Simulation summary

Ruddlesden-Popper Ba2SnO4 (I4/mmm) / DFT-LDA / average volume per atom: 16.0 Å^3/atom [observed: volume = 16.17 Å³/atom (diffraction)]